Simulation summary

formula	symmetry	system	theory	remark	result	experiment
WRuO4	Cmmm	(100) biaxial strain, ε = -0.75%	GGA-PBEsol	-	D(E) averaged from about 0.2 eV below to about 0.2 eV above E_F 0.455 states/eV per atom; ΔE vs. the undeformed cell 2.583 meV atom⁻¹; mean in-plane stress σ_∥ (positive = tensile) -4.931 GPa	-
ordered ReS1.5Se0.5	P3m1	in the unit cell of W2S3Se	LDA	-	D(E) averaged from about 0.2 eV below to about 0.2 eV above E_F 0.796 states/eV per atom; max. atomic spin moment m_s 0.002 μB	-
TiF2	Fm-3m	-	GGA-PBEsol	-	K_0 125 GPa	-
Fe2Mo	P63/mmc	-	r2SCAN+rVV10	-	calculated band gap E_g 0.00 eV	-
SnMgSiGeN4	Cm	(001) biaxial strain, ε = -1%	LDA	-	calculated band gap E_g 0.83 eV	-
W2CuAl5	P4/mmm	uniaxial strain ∥ [100]: +1.6%, transverse dimensions constant	r²SCAN	-	mean nearest-neighbor separation 2.680 Å; shortest Cu–neighbor distance in the first coordination shell 2.680 Å; maximum first-shell Cu–neighbour separation r_max 2.733 Å	-
MgZn2O3	Imm2	uniaxial strain ε = -2% along [010]	vdW-DF	-	electron effective mass 0.25 m₀	-
zirconium nitride	P-6m2	-	GGA-PBEsol	-	D(E) averaged from about 0.2 eV below to about 0.2 eV above E_F 0.742 states/eV per atom; total-energy difference E − E_P63/mmc 352.8 meV atom⁻¹	-
hcp Co	P63/mmc	+1.6% biaxial strain in the (0001) plane	WC	doubtful	average band velocity magnitude at E_F 3.506 10⁵ m/s	-
anatase-type zirconia	I41/amd	(001) biaxial strain, ε = +3%	SCAN	-	V/N 14.7 Å^3/atom	unstrained ZrO2 (P21/c): volume = 11.73 Å³/atom (298 K, diffraction)
In2BPSb2	C2/m	-	GGA-PBE	-	density 5.816 g/cm³; mean nearest-neighbor separation 2.418 Å; a-axis lattice constant 6.280 Å; unit cell dimension b 6.210 Å; lattice parameter c 15.13 Å; β angle of the conventional unit cell 94.83 °	-
Cs6NiCdO2	P-6m2	(10-10) biaxial strain, ε = -1%	MACE-MPA-0 (machine-learned potential)	-	ΔE vs. the undeformed cell 0.306 meV atom⁻¹; mean in-plane stress σ_∥ (positive = tensile) -0.099 GPa	-
NbMoN2	P-3m1	-	PET-MAD-S 1.6 (machine-learned potential)	-	lowest optical-branch frequency at the BZ center (negative for an imaginary mode) 162.7 1/cm	-
hexagonal InGaO3	P63/mmc	-	GW (G₀W₀@PBE)	-	calculated band gap E_g 2.90 eV	InGaO3 (β-Ga2O3 type, C2/m): band gap = 3.3 eV (approximate)
ordered BaTe0.25Se0.75	Pm-3m	-	MACE-MPA-0 (machine-learned potential)	without LO-TO splitting	highest-frequency Γ mode without LO–TO splitting 122 1/cm	-
Cs6MnO4	P63mc	-	PBE+U	-	V/N 29.3 Å^3/atom	-
Ga2AlPAs2	I-4m2	-3.6% (100) biaxial strain, out-of-plane dimension fixed	PBEsol+D3(BJ)	-	calculated band gap E_g 0.88 eV	-
NaLiPdH4	I-4m2	-	GGA-PBE	-	density 2.868 g/cm³; mean nearest-neighbor separation 1.860 Å; a-axis lattice constant 5.117 Å; lattice parameter c 6.208 Å; mean distance d_avg of the 8 nearest atoms from the Li site 2.389 Å	-
ordered Ga0.75Al0.25N	Cm	-	GGA-PBEsol	-	V/N 11.2 Å^3/atom	-
Zn2HfSiO6	R3	-	MACE-MPA-0 (machine-learned potential)	-	VRH shear modulus G 99.49 GPa; E_VRH 256.9 GPa; C11 389.7 GPa; C12 164.5 GPa; C13 132.9 GPa; C33 256.0 GPa	-
CdGeO2	Pnma	-	GLLB-SC	-	orientationally averaged effective hole mass (harmonic average) 1.200 m₀	-
ilmenite CdSnO3	R-3	-1% biaxial strain in the (0001) plane	GGA-PBEsol	doubtful	orientationally averaged effective hole mass (harmonic average) 2.292 m₀	-
ordered In0.5Al0.5Sb	P-4m2	(110) biaxial strain, ε = +1%	GGA-PBEsol	-	V/N 32.1 Å^3/atom	-
Ba2TiNbO6	P-3m1	-	SevenNet-0 (machine-learned potential)	-	lowest optical-branch frequency at the BZ center (negative for an imaginary mode) -81.20 1/cm	-